When HfSnS3 (P21/m) is calculated with r2SCAN+rVV10, the volume is 25 Å³/atom. Measurements on HfSnS3 (Pnma) find a volume of 23.42 Å³/atom (diffraction).